Calculated properties

| Crystal | Symmetry | System | Functional | Remark | ω_max(Γ) [cm⁻¹] | experiment |
|---|---|---|---|---|---|---|
| CaAl2O4 | Cmcm | - | r²SCAN | without LO-TO splitting | 781 | - |
| CdCo2P2 | I4/mmm, No. 139 | under biaxial strain of +1.5% in the (100) plane | r²SCAN | without LO-TO splitting | 434 | - |
| Cu3InMg4 | P4/mmm, No. 123 | - | PET-OMAD-S (machine-learned potential) | doubtful: it relaxed to a cell whose proportions differ from the given one's by over 8%; without LO-TO splitting | 293 | - |
| AlGa3N4 | I-42m, No. 121 | under biaxial strain of +2.4% in the (001) plane | GGA-PBEsol | without LO-TO splitting | 679 | - |
| PdPtSi | F-43m, No. 216 | - | DFT-LDA | without LO-TO splitting | 339 | - |
| CdHgSe4Zn2 | R3m, No. 160 | - | SOGGA | without LO-TO splitting | 226 | - |
| MgCd2S3 | P-3m1 | -1.5% biaxial strain in the (0001) plane | r²SCAN | without LO-TO splitting | 333 | - |
| O6SiSrTe | P-6c2, No. 188 | - | MACE-MPA-0 (machine-learned potential) | without LO-TO splitting | 754 | - |
| InMnO3 | P63/mmc, No. 194 | at 3 gigapascals | SevenNet-l3i5 (machine-learned potential) | without LO-TO splitting | 652 | InMnO3 (hexagonal ferroelectric P6_3cm, P63cm) at ambient pressure: highest zone-centre phonon = 680 cm⁻¹ (10 K, polarised Raman spectroscopy) |
| BrClPb3S2 | Cm, No. 8 | - | GGA-PBEsol | without LO-TO splitting | 236 | - |
| Ba2LuSbO6 | R-3m | on the lattice of Ba2LuBiO6 | r²SCAN | without LO-TO splitting | 693 | - |
| Te4V2Zn | C2/m, No. 12 | - | GGA-PBEsol | without LO-TO splitting | 248 | - |
| Ag3Ti2 | C2/m, No. 12 | - | SevenNet-l3i5 (machine-learned potential) | without LO-TO splitting | 210 | - |
| TaW4 | R-3m, No. 166 | under biaxial strain of +2% in the (11-20) plane | EAM (force field) | without LO-TO splitting | 192 | - |
| HgIO2Sb | P21/m, No. 11 | - | r²SCAN | without LO-TO splitting | 590 | - |
| Au3BiSb2Sn6 | C2/m, No. 12 | uniaxial [001] strain of +1.5% | r²SCAN | without LO-TO splitting | 123 | - |
| AlAs2Ga2InN2 | Pm, No. 6 | at 4 gigapascals | GGA-PBEsol | without LO-TO splitting | 604 | - |
| AlAs7BiGa7 | R3m, No. 160 | - | GGA-PBEsol | without LO-TO splitting | 364 | - |
| O4SbTa | Cmc21, No. 36 | - | r²SCAN | without LO-TO splitting | 909 | - |
| LiRh2Zr | P4/mmm, No. 123 | - | HSE | without LO-TO splitting | 451 | - |
| Ag2Au3 | C2/m, No. 12 | +2.4% (001) biaxial strain, out-of-plane dimension fixed | r²SCAN | without LO-TO splitting | 126 | - |
| YTeBr | Pmmn | - | DFT-LDA | without LO-TO splitting | 201 | - |
| Li2CdGeS3Se | Cm | - | GGA-PBEsol | without LO-TO splitting | 393 | - |
| GaI4NaRb2 | P2/m, No. 10 | at 2 gigapascals | r²SCAN | without LO-TO splitting | 146 | - |